DFT results

Al3GaIn2N6 [P31m] by r2SCAN meta-GGA -> calculated minimum direct band gap 1.867 eV
AlInN6Sc4 [C2] by DFT (PBEsol) -> calculated minimum direct band gap 1.685 eV
BLiO4Pb [I-4], on the lattice of LiBGeO4 by HSEsol -> calculated minimum direct band gap 3.541 eV
MgO3Zn2 [Imm2], -2.4% uniaxial strain along [001] by HSE06@PBE -> calculated minimum direct band gap 3.300 eV; vs experimental value: MgO3Zn2 (alloy, P63mc): band gap = 3.99 eV (film, optical transmission)
InSbTe3, two-dimensional structure by r2SCAN meta-GGA -> calculated minimum direct band gap 1.160 eV
Cu2InO4Sc [P-3m1], -3% biaxial strain in the (0001) plane by HSE06 hybrid DFT -> calculated minimum direct band gap 3.196 eV
Ge2N4Si [Pm], +2% uniaxial strain along [010], other dimensions held by DFT-LDA -> calculated minimum direct band gap 3.018 eV
Al3PAsSb [Cm] by DFT-LDA -> calculated minimum direct band gap 0.817 eV